DFT results

Calculations on Al₃As₅In₃P (No. 156) with DFT-r2SCAN yield a Debye temperature from elastic wave velocities of 319.1 K. With PBEsol+D3(BJ), we obtain for zinc-blende ZnSe (F-43m) a Debye temperature from elastic wave velocities of 244.0 K. As measured, it has a Debye temperature of 271 K (calorimetric, extrapolated to 0 K). Calculations on As₂In₃P (No. 44) with GFN1-xTB (tight binding) yield a Debye temperature from elastic wave velocities of 200.9 K. Calculations on Au₄Co (No. 2) with PET-OMat-S (machine-learned potential) yield a Debye temperature from elastic wave velocities of 140.3 K. Calculations on AgZr (No. 166) with MEAM (force field) yield a Debye temperature from elastic wave velocities of 249.9 K. Calculations on ordered InP₀.₅As₀.₅ (No. 156) with DFT-r2SCAN yield a Debye temperature from elastic wave velocities of 273.0 K. Calculations on Mn₃Pd (No. 221) with DFT-PBEsol (remark: not the ground state) yield a Debye temperature from elastic wave velocities of 604.5 K. With GFN1-xTB (tight binding), we obtain for ordered GaP₀.₇₅Sb₀.₂₅ (No. 38) a Debye temperature from elastic wave velocities of 320.6 K. Calculations on Al₂NbO₈Sb (No. 8) with DFT-PBEsol yield a Debye temperature from elastic wave velocities of 589.9 K. With RPBE, we obtain for löllingite-type ruthenium diarsenide a Debye temperature from elastic wave velocities of 446.5 K. Calculations on HfMoN (No. 156) with DFT-PBEsol yield a Debye temperature from elastic wave velocities of 457.9 K. Calculations on CoGe (Pm-3m) with DFT-PBE yield a Debye temperature from elastic wave velocities of 293.2 K. When CoGe (P213) is measured, the Debye temperature is 403 K (calorimetric, T^3 term of the low-temperature heat capacity). With GFN1-xTB (tight binding), we obtain for Al₃As₂P (No. 36) a Debye temperature from elastic wave velocities of 366.7 K. With PBE+D3(BJ), we obtain for Cd₂O₄SnZn (No. 38) a Debye temperature from elastic wave velocities of 248.7 K. Calculations on CuAu-ordered Ga₀.₅Al₀.₅As with PET-OMAD-S (machine-learned potential) yield a Debye temperature from elastic wave velocities of 333.4 K. With DFT-PBE, we obtain for ordered Ga₀.₅Al₀.₅N (No. 156) a Debye temperature from elastic wave velocities of 726.9 K. Calculations on MoN₂Ru (No. 164) with DFT-PBEsol yield a Debye temperature from elastic wave velocities of 561.5 K. With PET-OMat-S (machine-learned potential), we obtain for FeO₂S₂Ta (No. 10) a Debye temperature from elastic wave velocities of 379.7 K. Calculations on GeO₇SnY₂ (No. 8) with DFT-PBE yield a Debye temperature from elastic wave velocities of 382.7 K. Calculations on GaInO₆Sc₂ (No. 164) with DFT-PBE yield a Debye temperature from elastic wave velocities of 418.5 K. Calculations on ordered GaP₀.₈As₀.₂ (No. 8) with PET-OMAD-S (machine-learned potential) yield a Debye temperature from elastic wave velocities of 381.2 K. Calculations on C₃GeSn₄ (No. 38) with PET-OMAD-S (machine-learned potential) yield a Debye temperature from elastic wave velocities of 352.4 K. With DFT-PBE, we obtain for gamma-nickel a Debye temperature from elastic wave velocities of 489.5 K. Experimentally, it has a Debye temperature of 450 K (calorimetric, low-temperature limit). Calculations on NbO₈SbSc₂ (No. 8) with DFT-PBEsol yield a Debye temperature from elastic wave velocities of 480.4 K and a hole effective mass (harmonic mean over directions) of 6.609 m_e.